Cd2ZnTe3 (Cmc21) by MACE-MPA-0 (machine-learned potential) => mean atomic volume 34.3 A^3/atom
Cd8Se3STe4 (P3m1) by Stillinger-Weber (force field) => mean atomic volume 30.3 A^3/atom
Pb2TiSnO6 (Fm-3m) by r²SCAN => mean atomic volume 12.8 A^3/atom
TaPt3 (Pmmn) by CHGNet 0.3.0 (machine-learned potential) => mean atomic volume 16.0 A^3/atom; vs expt.: volume = 15.39 Å³/atom (diffraction)
alpha-quartz SiO2 (P3_121) by MACE-MPA-0 (machine-learned potential) => mean atomic volume 13.4 A^3/atom; vs expt.: volume = 12.56 Å³/atom (298 K, diffraction)
ordered Mg0.25Zn0.75O (Amm2) by GGA-PBE => mean atomic volume 12.8 A^3/atom
PbCd5Se5Te (Cm) by PET-OMat-S+D3(BJ) (machine-learned potential) => mean atomic volume 30.5 A^3/atom
zircon-type ThSiO4 by r2SCAN+D4 => mean atomic volume 13.4 A^3/atom; vs expt.: volume = 13.39 Å³/atom (diffraction)
FeNi3 (Fm-3m) by LDA => mean atomic volume 10.3 A^3/atom; vs expt.: FeNi3 (Pm-3m): volume = 11.14 Å³/atom (diffraction)
2H-Si0.5Ge0.5 by GFN1-xTB (tight binding) => mean atomic volume 23.2 A^3/atom
Cu by GGA-PBEsol => mean atomic volume 11.3 A^3/atom; vs expt.: volume = 11.81 Å³/atom (diffraction)
SnSSe (P6_3mc) by PBE+D3(BJ) => mean atomic volume 24.0 A^3/atom
Re2C (P6_3/mmc) by PET-MAD-S 1.6 (machine-learned potential) => mean atomic volume 11.6 A^3/atom
ScCdInC2 (P-4m2) by GGA-PBE => mean atomic volume 17.3 A^3/atom
Al3PAs2 (Cc) by GGA-PBEsol => mean atomic volume 22.1 A^3/atom
Al2InGa2P3As2 (Cm) by GFN1-xTB (tight binding) => mean atomic volume 22.7 A^3/atom
Ga2AlAsSb2 (Cm) by MACE-MPA-0 (machine-learned potential) => mean atomic volume 27.7 A^3/atom
Ga2NP (P3m1) by GGA-PBEsol => mean atomic volume 15.5 A^3/atom
Au9HgSn2 (C2) by PET-OMat-S (machine-learned potential) => mean atomic volume 19.4 A^3/atom
Ba2ZrPbO6 (P4/mmm) by r²SCAN => mean atomic volume 15.3 A^3/atom
In5GaAs2P4 (P1) by r²SCAN => mean atomic volume 25.6 A^3/atom
ordered Ta0.6Nb0.4Si (Immm) by PET-MAD-S 1.6 (machine-learned potential) => mean atomic volume 16.7 A^3/atom
Ga4PAs2Sb (Pmm2) by LDA => mean atomic volume 22.9 A^3/atom
Y2AlGaO6 (R3) by MACE-MPA-0 (machine-learned potential) => mean atomic volume 11.0 A^3/atom